Task: estimate the HSE06 result for PtSeO₄ in Cmcm, orthorhombic.
Answer: volume per atom 11.9 A^3/atom

When C6H6N2O2 (Pna21) is measured, the volume is 9.22 Å³/atom (100 K, diffraction).
Q: What does HSE06+D3 give for C₆H₆N₂O₂ in Pna2₁, orthorhombic?
A: The volume per atom is 9.2 A^3/atom.